monoclinic GaHgF5 (C2/c) / G0W0 with the Bethe-Salpeter equation (from r²SCAN) (remark: estimated for the indirect exciton, with the direct one at 4.97 eV) / calculated optical gap by G0W0 and the Bethe-Salpeter equation 4.87 eV
orthorhombic NbSrRbO4 (P2_12_12_1) / G0W0 with the Bethe-Salpeter equation (from r²SCAN) / calculated optical gap by G0W0 and the Bethe-Salpeter equation 5.60 eV / energy of the lowest direct exciton by G0W0 and the Bethe-Salpeter equation 5.60 eV / calculated binding energy of the exciton that the optical gap counts 1.19 eV
tetragonal Zr5Hf9Ge2O32 (P-42m) / G0W0 with the Bethe-Salpeter equation (from r²SCAN) / calculated optical gap by G0W0 and the Bethe-Salpeter equation 5.54 eV / calculated binding energy of the exciton that the optical gap counts 0.88 eV
hexagonal MgB4O7 (P6_122) / G0W0 with the Bethe-Salpeter equation (from r²SCAN) / calculated optical gap by G0W0 and the Bethe-Salpeter equation 10.01 eV / energy of the lowest direct exciton by G0W0 and the Bethe-Salpeter equation 10.02 eV / calculated binding energy of the exciton that the optical gap counts 0.74 eV
monoclinic WLa2SrO7 (P2_1/c) / G0W0 with the Bethe-Salpeter equation (from r²SCAN) / calculated optical gap by G0W0 and the Bethe-Salpeter equation 4.10 eV / energy of the lowest direct exciton by G0W0 and the Bethe-Salpeter equation 4.14 eV / calculated binding energy of the exciton that the optical gap counts 1.02 eV
orthorhombic HgSrSb2O7 (Imma) / G0W0 with the Bethe-Salpeter equation (from r²SCAN) (remark: estimated for the indirect exciton, with the direct one at 3.23 eV) / calculated optical gap by G0W0 and the Bethe-Salpeter equation 3.01 eV
NaMgSiF7 (Imma) / G0W0 with the Bethe-Salpeter equation (from r²SCAN) / calculated optical gap by G0W0 and the Bethe-Salpeter equation 11.22 eV / energy of the lowest direct exciton by G0W0 and the Bethe-Salpeter equation 11.23 eV / calculated binding energy of the exciton that the optical gap counts 1.99 eV
hexagonal GaInS3 (P6_1) / G0W0 with the Wannier-Mott model (from r²SCAN) (remark: with the binding by the Wannier-Mott model) / calculated optical gap by G0W0 and the Bethe-Salpeter equation 3.43 eV / energy of the lowest direct exciton by G0W0 and the Bethe-Salpeter equation 3.44 eV; vs experimental value: band gap 2.73 eV (imaging spectroscopic ellipsometry)
triclinic C28H26O4N8S14 (P-1) / G0W0 with the Bethe-Salpeter equation (from r²SCAN) (remark: estimated for the indirect exciton, with the direct one at 2.70 eV) / calculated optical gap by G0W0 and the Bethe-Salpeter equation 2.39 eV
AlO(OH) (Pmn21) / G0W0 with the Bethe-Salpeter equation (from r²SCAN) / calculated optical gap by G0W0 and the Bethe-Salpeter equation 8.89 eV / energy of the lowest direct exciton by G0W0 and the Bethe-Salpeter equation 8.90 eV / calculated binding energy of the exciton that the optical gap counts 0.51 eV
monoclinic NbScCa2O6 (P2_1/c) / G0W0 with the Bethe-Salpeter equation (from r²SCAN) / calculated optical gap by G0W0 and the Bethe-Salpeter equation 4.74 eV / energy of the lowest direct exciton by G0W0 and the Bethe-Salpeter equation 4.74 eV / calculated binding energy of the exciton that the optical gap counts 0.69 eV
rhombohedral perovskite CsGeBr3 / G0W0 with the Wannier-Mott model (from r²SCAN) (remark: with the binding by the Wannier-Mott model) / calculated optical gap by G0W0 and the Bethe-Salpeter equation 2.16 eV
β-NaFeO2-type InLiSe2 / G0W0 with the Wannier-Mott model (from r²SCAN) (remark: with the binding by the Wannier-Mott model) / calculated optical gap by G0W0 and the Bethe-Salpeter equation 3.06 eV; vs experimental value: band gap 2.83 eV (300 K, UV-vis-NIR transmission)